Calculated properties

formula & symmetry & case & functional & remark & computed energy band gap [eV] & measured \\
\hline
BiSb3Te6 & Pm & - & LDA & doubtful: the gap is so narrow that the bands may be crossed or inverted & 0.02 & BiSb3Te6 (alloy, R-3m): band gap 0.17 eV (FTIR absorption edge) \\
Ag2GaBS4 & I-4 & (100) surface, 13.7 Å film & r²SCAN+rVV10 & - & 1.48 & - \\
(100)-oriented monoclinic ordered Ga₀.₆Al₀.₄P surface & C2 & 8.6 Å thick film & HSE06 & - & 1.84 & - \\
(010)-oriented monoclinic InGeTe₃ surface & P2₁/m & 10.6 Å thick film & SOGGA & - & 0.00 & - \\
monoclinic Hf₂Zr₂FeNiAs₂ & Pm & - & BEEF-vdW & - & 0.00 & - \\
Mg2AsSb3 & Cmc21 & - & PBEsol & - & 0.00 & - \\
Nb2V2C3 & C2/m & (001) surface, 14.9 Å film & vdW-DF2 & - & 0.00 & - \\
(112̄0)-oriented rhombohedral FrOsF₆ surface & R3̄ & 4.0 Å thick film & HSE06 & - & 3.66 & - \\
(110)-oriented tetragonal Fe₃Co₂Ni surface & P4mm & 3.5 Å thick film & HISS & - & 0.00 & - \\
(001)-oriented cubic TlCl surface & Fm3̄m & 19.0 Å thick film & GW (G0W0 from r²SCAN) & - & 4.69 & bulk TlCl (Pm-3m): band gap 3.22 eV (indirect) \\
(110)-oriented tetragonal ordered Mg₀.₅Hg₀.₅Se surface & I4̄2d & 8.5 Å thick film & PBEsol & - & 1.50 & - \\
tetragonal Cd₂OTe & I4̄2d & - & r²SCAN+rVV10 & doubtful: the gap is so narrow that the bands may be crossed or inverted & 0.06 & - \\
(010)-oriented monoclinic double perovskite Sr₂InNbO₆ surface & - & 5.8 Å thick film & r²SCAN+D3(BJ)-ATM & - & 3.39 & - \\
(101̄0)-oriented hexagonal K₂UF₆ surface & P6̄2m & 5.7 Å thick film & PBEsol & doubtful: the gap is so narrow that the bands may be crossed or inverted & 0.14 & - \\
Fe5WSi4 & P4/mmm & (110) surface, 5.8 Å film & HSEsol & - & 0.00 & - \\
monoclinic Sc₆AlN₇ & C2/m & - & HSEsol & - & 1.06 & - \\
(010)-oriented monoclinic Ba₆IrO₂ surface & C2/m & 6.5 Å thick film & r²SCAN & - & 0.00 & - \\
PtTe₅ & - & (100) thin film, approximately 10 Å thick, with Se on the outermost Te sites & HSE06 & - & 0.00 & - \\
AgBS2 & - & (001) film, about 9 Å thick (on the ordered crystal's own axes), with O for the outermost S & PBEsol & - & 1.80 & - \\
(110)-oriented tetragonal Ag₄Si surface & P4̄2₁c & 7.7 Å thick film & HSEsol & - & 0.00 & - \\
SrHI & P4/nmm & sheet, 2 layers & HSE06+D3 & - & 4.76 & - \\
tetragonal Nb₄Pt₅ & I4/mmm & - & PBEsol & - & 0.00 & - \\
La2Pd6P & R-3m & (0001) surface, 5.7 Å film & HISS & - & 0.00 & - \\
Ir2NiO6 & P42/mnm & (001) surface, 13.9 Å film & HISS & doubtful & 0.64 & - \\
(100)-oriented monoclinic ordered Sr₀.₂Ca₀.₈S surface & C2/m & 11.6 Å thick film & HSE06 & - & 2.24 & - \\
Y3Au2Zn & - & (110) film, about 13 Å thick, with Ag for the outermost Au & LDA & - & 0.00 & - \\
tetragonal SrPtAs & I4₁md & - & PBEsol & - & 0.00 & SrPtAs (P63/mmc): band gap 0 eV (a metal, no gap) \\
(010)-oriented orthorhombic MgZn₄Se₄Te surface & Imm2 & 8.2 Å thick film & HSE12 & - & 2.91 & - \\
(001)-oriented orthorhombic LaRhSn₂ surface & Cmcm & 9.2 Å thick film & HSE06 & - & 0.00 & - \\
(101̄0)-oriented hexagonal NbCu₂ surface & P6/mmm & 11.0 Å thick film & PBEsol & - & 0.00 & - \\
(110)-oriented tetragonal YCuP surface & I4₁md & 5.5 Å thick film & HSE06 & - & 0.48 & - \\
rhombohedral Zr₂TaSe₆ & R3̄ & - & HSE06+D3(BJ) & - & 0.00 & - \\